DFT results

At the revPBE level, Y₃Fe₅O₁₂ (Ia-3d) shows an E_form of -2.05 eV/atom. In experiments on Y3Fe5O12 (Ia-3d), the formation enthalpy is -2.58 eV/atom (cubic garnet, powder, 298 K, oxide melt drop solution calorimetry).
At the rVV10 level, CsCdAuS₂ (Cmme) shows an E_form of -0.78 eV/atom.
According to revPBE, PtS (P42/mmc) has a calculated minimum direct energy gap of 0.39 eV. As measured, PtS (P42/mmc) has a band gap of 0.64 eV (tetragonal, B17, polycrystal, thermal gap, p-type).
At the BLYP level, perovskite KCoF3 (Pm-3m) shows a top Γ-point phonon frequency ν_max with the long-range dipole-dipole (LO-TO) correction of 447 1/cm.
According to r2SCAN+rVV10, BiTeCl (P63mc) has an E_form of -0.72 eV/atom. As measured, it has a formation enthalpy of -165.2 kJ/mol (298 K, from decomposition vapour pressure data).
At the HSE06, corrected for spin-orbit coupling level, half-Heusler DyNiSb shows an E_form of -1.08 eV/atom.
According to rVV10, AlTi₄N₃ MAX phase (remark: the same as without the splitting, since it is a metal in rVV10) has a top Γ-point phonon frequency ν_max with the long-range dipole-dipole (LO-TO) correction of 587 1/cm.
According to vdW-DF-cx, rock-salt NbN has an a of 4.391 Å. When NbN (Fm-3m) is measured, a = 4.388 Å (fcc).
At the PET-OMat, harmonic, on a structure that the potential relaxed and DFT didn't level, Ca(OH)₂ (P-3m1) (remark: without LO-TO splitting) shows a highest-frequency Γ mode without LO–TO splitting of 3738 1/cm. Experimentally, it has a highest zone-centre phonon of 3620 cm⁻¹ (Raman spectroscopy).
According to r2SCAN+D3, argyrodite Ag₈GeS₆ has an E_form of -0.22 eV/atom. When Ag8GeS6 (Pna21) is measured, the formation enthalpy is -287.9 kJ/mol (powder, 298 K, EMF with Ag4RbI5 solid electrolyte).
According to B3LYP, orthorhombic SrZrO₃ (Pnma) has a calculated VBM–CBM gap of 5.61 eV.
At the r2SCANh level, MnIrSn (F-43m) (remark: in its own antiferromagnetic order) shows a total magnetic moment per atom of 0.00 μB per atom.
According to r2SCAN+rVV10, alpha-FeP₄ has an E_coh of 4.19 eV/atom.
According to r2SCAN+D4, KEuGeS₄ (P2₁) has an a of 6.635 Å, a cell parameter along the b axis of 6.699 Å, a lattice constant c of 8.552 Å and an angle between the a and c axes of 107.54 degrees.
According to r2SCAN+rVV10, Nb₅Ga₃ (I4/mcm) has an a of 10.291 Å and a lattice constant c of 5.040 Å. Experimentally, it has a = 10.306, c = 5.07 Å (W5Si3 type).
At the MS2, Reuss's bound, as under hydrostatic pressure level, triclinic CuWO₄ (P-1) shows a bulk modulus of 73 GPa. Experimentally, CuWO4 (P-1) has a bulk modulus of 139 GPa.
According to r2SCAN0, chalcopyrite ZnGeP2 (I-42d) (remark: without LO-TO splitting) has a highest-frequency Γ mode without LO–TO splitting of 415 1/cm. In experiments on ZnGeP2 (I-42d), the highest zone-centre phonon is 399 cm⁻¹ (optical phonon spectroscopy).
According to DFT (LDA), CdCr₂Se₄ spinel has an E_form of -0.42 eV/atom.
According to PET-OMat (a learned potential that was trained on PBE), at its own relaxed structure and not DFT's, fluorite CdF₂ (Fm-3m) has a mean atomic volume of 13.8 Å^3/atom. Measurements on it find a volume of 13.03 Å³/atom (diffraction).
At the r2SCAN+D3 level, W₁₀O₂₉ (P2/m) shows a total magnetic moment per atom of 0.00 μB per atom.
At the vdW-DF3-opt2 level, LuSi (Cmcm) shows an a of 4.124 Å, a cell parameter along the b axis of 10.213 Å and a lattice constant c of 3.740 Å. In experiments on LuSi (Cmcm), a = 4.15, c = 3.75 Å (on the paper's own axes).
According to r2SCAN with independent particles and r2SCAN's gap, at 589 nm, zinc-blende ZnS (F-43m) (based on the r2SCAN crystal structure) has a refractive index n of 2.50 and an optical anisotropy Δn of 0.000. When it is measured, the refractive index is 2.37 (at 589 nm). When ZnS (wurtzite, P63mc) is measured, the size of the birefringence is 0.02.
At the r2SCAN+D3 level, CdI2-type TiCl₂ shows an E_form of -1.83 eV/atom. Experiment gives it a formation enthalpy of -123 kcal/mol, or -1.78 eV/atom (298 K).
At the r2SCAN+D3 level, PbFeO(BO₃) (Pnma) shows a C33 of 129 GPa, a C44 of 72.3 GPa and a C66 of 44.4 GPa.
At the DFT (LDA) level, half-Heusler LuPtBi (F-43m) shows an E_form of -1.01 eV/atom.
According to MS2, bertrandite (Be₄Si₂O₇(OH)₂) has a mean atomic volume of 8.9 Å^3/atom. As measured, it has a volume of 8.94 Å³/atom (diffraction).
According to DFT-HSE06, CoS2 (Pa-3) has a calculated minimum direct energy gap of 0.78 eV.
At the vdW-DF3-opt2 level, rock-salt MgS (Fm-3m) (remark: without LO-TO splitting) shows a highest-frequency Γ mode without LO–TO splitting of 237 1/cm. Measurements on it find a highest zone-centre phonon of 240 cm⁻¹ (infrared spectroscopy).
At the optB88-vdW level, Ti₂GaN (P6₃/mmc) shows a C33 of 278 GPa, a C44 of 120 GPa and a C66 of 108 GPa.
At the DFT-PBEsol level, rock-salt NaCl (Fm-3m) shows a top Γ-point phonon frequency ν_max with the long-range dipole-dipole (LO-TO) correction of 255 1/cm and a LO phonon frequency at Γ of 255 1/cm. When NaCl (Fm-3m) is measured, the zone-centre LO phonon is 265 cm⁻¹.
At the vdW-DF3-opt2 level, TlInP₂Se₆ (P-1) shows a mean atomic volume of 26.3 Å^3/atom. Experimentally, it has a volume of 26.06 Å³/atom (175 K, diffraction).
At the r2SCAN0 level, rock-salt NiO shows a θ_Debye of 664 K. Experimentally, it has a Debye temperature of 579 K (298 K, from elastic constants, sound velocities).